First-principles data

platinum tin silicide (Pt₆SnSi₂) (space group P6̄2m, hexagonal) | PBEsol | formation energy -0.5 eV/atom
MgCdF4 (space group Cmmm), -3% biaxial strain in the (010) plane | PET-OMAD-S (machine-learned potential) | volume 13 Å³/atom
La-Ag compound LaAg₂ (space group P6/mmm, hexagonal), on the lattice of LaCu2 | PBEsol | density of states within about 0.2 eV of the Fermi level 0.584 states/eV per atom | mean Fermi velocity 5.638 10⁵ m/s
zinc-blende ZnSe (space group F-43m), +3.6% biaxial strain in the (001) plane | rev-vdW-DF2 | hole mass (harmonic mean over directions) 0.190 m_e [expt.: unstrained ZnSe (zincblende, F-43m): hole mass = 0.6 m_e (300 K)]
WGe (space group P-6m2) | PBE | lowest optical phonon at the zone centre (negative if imaginary) 211.2 cm⁻¹
alpha-ThSi2-type lanthanum disilicide | PBE | density 4.967 g/cm³ | mean distance to the nearest neighbour 2.620 Å | lattice constant a 4.343 Å | lattice constant c 13.83 Å | mean distance from the La site to its 12 nearest neighbours 3.242 Å [expt.: density = 5.14 g/cm³ (tetragonal, theoretical density), a = 4.28, c = 13.75 Å (C_c (ThSi2 type))]
ordered Ga₀.₅Al₀.₅Sb (space group Cm, monoclinic), -1% biaxial strain in the (001) plane | PBE | lattice constant a 6.226 Å | lattice constant b 5.528 Å | lattice constant c 6.284 Å | density 5.983 g/cm³ | mean distance to the nearest neighbour 2.819 Å | shortest distance from Al to its first shell of neighbours 2.793 Å
LiNbO2 (space group P63/mmc), +1% biaxial strain in the (11-20) plane, other dimensions held | GW (G0W0@PBE) | computed smallest direct gap 2.352 eV
cesium palladium iodide (Cs₂PdI₆) (space group I4/mmm, tetragonal), -0.5% biaxial strain in the (001) plane | r2SCAN | computed smallest direct gap 0.690 eV
GeBiSbTe₄ (space group Cm, monoclinic) | rev-vdW-DF2 | formation energy -0.1 eV/atom
nickel (Ni) | PBEsol | density of states within about 0.2 eV of the Fermi level 1.639 states/eV per atom | mean Fermi velocity 2.886 10⁵ m/s | spin polarisation near the Fermi level -79.87 % | shear modulus (Hill average) 110.7 GPa | Young's modulus (Hill average) 286.5 GPa | elastic constant C11 323.4 GPa [expt.: shear modulus = 76 GPa (electroformed), Young's modulus = 210 GPa (298 K), C11 = 251 GPa (298 K)]
sodium manganese cobalt arsenide (Na₂MnCoAs₂) (space group P4̄m2, tetragonal) | r2SCAN | computed band gap 0.0 eV
Ru5Co (space group P-3m1), -3% biaxial strain in the (0001) plane | MACE-MPA-0 (machine-learned potential) | energy relative to the unstrained cell 57.13 meV/atom | mean in-plane stress, positive in tension -23.70 GPa
SnMoS4 (space group Cm), +1.6% uniaxial strain along [010] | PBE+D3(BJ) | volume 20 Å³/atom
cubic perovskite sodium tantalum oxide | GW (G0W0@PBE) | computed band gap 3.7 eV [expt.: NaTaO3 (perovskite, Pnma): band gap = 4.0 eV (powder, diffuse reflectance)]
EuGa2S2Se2 (space group Pm), -1.5% biaxial strain in the (001) plane | PET-OMat-S (machine-learned potential) | energy relative to the unstrained cell 2.245 meV/atom | mean in-plane stress, positive in tension -0.974 GPa